{"compound": "LiH", "space_group": "R3m", "method": "DFT (PBEsol)", "remark": "without LO-TO splitting", "top zone-centre optical mode [1/cm]": 1117, "measured": "LiH (Fm-3m): highest zone-centre phonon = 592.4 cm⁻¹"}
{"compound": "Si4GeSn3", "space_group": "P2", "system": "+1.2% uniaxial strain along [001]", "method": "PET-MAD-S 1.6 (machine-learned potential)", "lowest zone-centre optic mode frequency (negative when imaginary) [1/cm]": 61.54}
{"compound": "monoclinic Si₆C₄SnGe", "space_group": "Cm", "method": "DFT-LDA", "volume per atom [Å^3/atom]": 14}
{"compound": "hexagonal Sn₂CGe", "space_group": "P6₃mc", "system": "(101̄0) plane strained biaxially by -3.6%, remaining dimensions unchanged", "method": "HSE06 hybrid DFT", "theoretical Eg [eV]": 0.0}
{"compound": "Zr3STe5", "space_group": "P3m1", "method": "vdW-DF3-opt2", "mean density of states in a window of roughly ±0.2 eV centred on EF [states/eV per atom]": 0.296}
{"compound": "trigonal hafnium titanium oxide (Hf₂Ti₂O)", "space_group": "P3̄m1", "method": "HSEsol", "remark": "without LO-TO splitting", "top zone-centre optical mode [1/cm]": 479}
{"compound": "trigonal SnCd₅S₄Se₂", "space_group": "P3̄m1", "method": "SOGGA", "ΔEf [eV atom⁻¹]": -0.5}
{"compound": "Ti3Ru", "space_group": "Immm", "method": "MACE-MPA-0 (machine-learned potential)", "compression modulus [GPa]": 162}
{"compound": "hexagonal intermetallic ZrPd₂Ga", "space_group": "P6₃/mmc", "method": "r2SCAN meta-GGA", "ΔEf [eV atom⁻¹]": -0.8}
{"compound": "Ca3Mg2Cu2As4", "space_group": "P-3m1", "method": "r2SCAN meta-GGA", "volume per atom [Å^3/atom]": 21}
{"compound": "cubic tricalcium silicate", "space_group": "P4̄3m", "method": "rigid-ion Morse (force field)", "lowest zone-centre optic mode frequency (negative when imaginary) [1/cm]": 128.9}
{"compound": "YHfRuAg", "space_group": "P4mm", "method": "DFT-LDA", "volume per atom [Å^3/atom]": 19}